Ca2NbSnO6 (space group I4/m), at 2.5 GPa; PET-MAD-S 1.6 (machine-learned potential); cell volume per atom 12.4 A^3/atom
Nb3MoN4 (space group Pm-3m); r²SCAN; cell volume per atom 10.8 A^3/atom
NbLuO2Se2 (space group P-4m2, No. 115), under an applied pressure of 8 GPa; MACE-MPA-0 (machine-learned potential); cell volume per atom 18.2 A^3/atom
NbPb2ScO6 (space group P4/mmm, No. 123); GGA-PBEsol; cell volume per atom 13.2 A^3/atom
MgCaNCl (space group I-4m2, No. 119); r²SCAN; cell volume per atom 17.1 A^3/atom
BaSnO3 (barium metastannate) (space group Imma, No. 74), uniaxial strain ε = +0.8% along [001]; GGA-PBEsol; cell volume per atom 14.1 A^3/atom; vs measured: unstrained BaSnO3 (Pm-3m): volume = 13.87 Å³/atom (diffraction)
Ga6Se7 (space group P21/m, No. 11), +1.5% biaxial strain parallel to (001); GGA-PBEsol; cell volume per atom 21.4 A^3/atom
Ga2Sn2Te5 (space group P-3m1, No. 164); rVV10; cell volume per atom 30.9 A^3/atom
PbGe7 (space group P3m1, No. 156), under an applied pressure of 2 GPa; GFN1-xTB (tight binding); cell volume per atom 25.4 A^3/atom
Re2BiCsO8 (space group P-3m1, No. 164), +1.5% biaxial strain parallel to (0001); r²SCAN; cell volume per atom 22.2 A^3/atom
Bi2Na (space group Fd-3m, No. 227); LDA; cell volume per atom 33.0 A^3/atom
ZrSiC2 (space group R3m, No. 160); PET-MAD-S 1.6+D3(BJ) (machine-learned potential); cell volume per atom 13.3 A^3/atom
FeTi (space group Pm-3m, No. 221), +1.2% biaxial strain parallel to (001); EAM (force field); cell volume per atom 14.2 A^3/atom; vs measured: unstrained FeTi (Pm-3m): volume = 13.18 Å³/atom (diffraction)
ZnBa2SeO6 (space group Fm-3m, No. 225); MACE-MPA-0 (machine-learned potential); cell volume per atom 13.3 A^3/atom
Sn2CuAu (space group P-3m1, No. 164), uniaxial strain ε = -0.75% along [1-100]; revPBE+D3(BJ); cell volume per atom 20.0 A^3/atom
Zn2ZrLi (space group Fm-3m, No. 225), under an applied pressure of 2 GPa; PET-MAD-S 1.6 (machine-learned potential); cell volume per atom 15.9 A^3/atom
Al2CuPd (space group P-3m1, No. 164); AM05; cell volume per atom 15.6 A^3/atom
AlInO3 (space group R3c, No. 161); MACE-MPA-0 (machine-learned potential); cell volume per atom 10.6 A^3/atom
TiMoCoAl (space group Pmmm), +3% biaxial strain in the (010) plane; r2SCAN+rVV10; cell volume per atom 14.2 A^3/atom
HgCs2S2 (space group Pbam, No. 55), +2.4% biaxial strain parallel to (010); GGA-PBEsol; cell volume per atom 37.1 A^3/atom
beta-trisilicon tetranitride (space group P63/m, No. 176), -2% biaxial strain parallel to (10-10); GGA-PBE; cell volume per atom 10.3 A^3/atom; vs measured: unstrained Si3N4 (P63/m): volume = 10.39 Å³/atom (150 K, diffraction)
Heusler InAu2Tm (space group Fm-3m, No. 225); MACE-MPA-0 (machine-learned potential); cell volume per atom 21.0 A^3/atom; vs measured: volume = 20.14 Å³/atom (diffraction)
NbScN2Cl2 (space group P-6m2, No. 187); rev-vdW-DF2; cell volume per atom 16.9 A^3/atom
ScSbGe2Te2 (space group P4mm, No. 99), +0.5% biaxial strain parallel to (001); GGA-PBEsol; cell volume per atom 23.3 A^3/atom